| formula | symmetry | system | experimental value | functional | computed min. direct gap [eV] |
|---|---|---|---|---|---|
| wurtzite gallium arsenide | - | [11-20], [1-100] shear strain component = +2.25% | unstrained GaAs (sphalerite, F-43m): band gap = 1.43 eV (at Γ) | DFT (PBEsol) | 0.308 |
| cadmium diphosphide (CdP2) | I4_122 | - | CdP2 (P43212): band gap = 2.02 eV (single crystal, 293 K) | PBE0@PBE | 2.736 |
| KNbSe3 | R3m | - | - | rSCAN | 0.807 |
| ordered In0.5Al0.5P | R3m | biaxially strained by +1% in the (0001) plane | In0.5Al0.5P (alloy, F-43m): smallest direct gap = 2.69 eV (film, 5 K) | DFT (r2SCAN) | 1.646 |
| CdMgSSe | P3m1 | +3.6% uniaxial deformation along [11-20] | - | PBE0@PBE | 3.241 |
| ScHO2 | Cmc2_1 | at 6 GPa | - | GW (G₀W₀@PBE) | 6.823 |
| ordered Sn0.25Ge0.75O2 | Immm | -2.4% uniaxial deformation along [010] | - | HSE06@PBE | 3.173 |
| Si2GeO6 | C222 | +2% biaxial strain in (001), no Poisson relaxation | - | PBE+D3(BJ) | 4.566 |
| tin silicide (SnSi2) | Cm | - | - | HSEsol | 0.497 |
| barium orthoplumbate (Ba2PbO4) | Pbam | lattice fixed to that of Sr2PbO4 | - | HSE06@PBE | 3.269 |
| orthorhombic tridymite (silica) | C222_1 | biaxially strained by +2% in the (001) plane | unstrained SiO2 (P42/mnm): optical gap = 8.75 eV (single crystal, 290 K, optical absorption threshold) | HSE06@PBE | 7.332 |
| indium gallium aluminum nitride (In2GaAlN4) | Pc | biaxially strained by -0.8% in the (001) plane | - | HSE06@PBE | 2.053 |
| copper indium gallium oxide (Cu2InGaO4) | C2/m | - | - | DFT (r2SCAN) | 1.024 |
| HgMg5STe5 | Cm | - | - | PBE0@PBE | 2.965 |
| ordered InCl0.75Br0.25 | P4/mmm | at 3 GPa | - | DFT (PBEsol) | 0.410 |
| R-niobium pentoxide | - | - | Nb2O5 (orthorhombic, Pbam): band gap = 3.5 eV | HSE06@PBE | 4.880 |
| alpha-aluminum sulfide | P6_1 | - | band gap = 4.1 eV | RPBE+D3 | 3.369 |
| barium titanium tin oxide (Ba2TiSnO6) | P4/mmm | - | - | HSEsol | 3.457 |
| anti-Ruddlesden-Popper Sr4Sb2O | I4/mmm | - | - | PBE+D3(BJ) | 1.140 |
| bismuth sulfide (Bi2S3) | - | 2D form, ε_biax = +2% in plane | - | PBE0@PBE | 2.654 |
| Mg3Se2S | Cmc21 | - | - | HSE06@PBE | 3.802 |
| AgSrSF | P4/nmm | -3.6% uniaxial deformation along [001] | - | HSE06@PBE | 2.404 |
| Ga3PAs2 | P6_3mc | biaxially strained by +0.8% in the (10-10) plane | - | HSE06@PBE | 1.479 |
| moissanite-6H (silicon carbide) | - | +2.4% biaxial strain in (11-20), no Poisson relaxation | unstrained SiC (cubic, F-43m): smallest direct gap = 6.0 eV (300 K) | PBE0@PBE | 4.707 |
| Ga3AlP4 | Amm2 | - | - | GW (G₀W₀@PBE) | 2.347 |
| cesium lead oxide (Cs2PbO3) | Cmc2_1 | +1% uniaxial deformation along [001] | - | AM05 | 1.353 |
| HfNiPb intermetallic | F-43m | - | - | LAK | 1.501 |
| ordered AlP0.5As0.5 | R3m | biaxially strained by +0.5% in the (0001) plane | - | PBE0@PBE | 3.619 |
| In2BAlN4 | I-4 | +2% biaxial strain in the (001) plane, other dimensions held | - | hybrid DFT (HSE06) | 2.359 |
| AsF5 | P63/mmc | - | - | DFT-LDA | 4.763 |
| ScInAlGaN4 | Imma | +0.8% biaxial strain in the (010) plane | - | LDA (VWN) | 2.031 |
| Ti5SiN8 | F-43m | - | - | DFT (PBE) | 0.421 |